DFT results

In the lab, C13H6F3I2N (P212121) at ambient pressure shows a volume of 13.91 Å³/atom (120 K, diffraction). At the PET-OMAD-S+D3(BJ) (machine-learned potential) level, C₁₃H₆F₃I₂N in P2₁2₁2₁, no. 19 (under 4 GPa) shows a cell volume per atom of 10.8 A^3/atom.
At the GGA-PBEsol level, Pb₄CaBa in Pnma, no. 62 (+3% (010) biaxial strain) shows a cell volume per atom of 33.6 A^3/atom.
Measurements on unstrained ZnO (P63mc) find a volume of 11.80 Å³/atom (diffraction). According to GGA-PBEsol, zinc oxide in P3m1, no. 156 (+2.4% (0001) biaxial strain) has a cell volume per atom of 12.1 A^3/atom.
At the GGA-PBEsol level, Ge₂SnSSe₂ in C2, no. 5 (C2-type order, 56% pairs of dissimilar atoms) (remark: doubtful: it relaxed to a cell whose proportions differ from the given one's by over 8%) shows a cell volume per atom of 22.6 A^3/atom.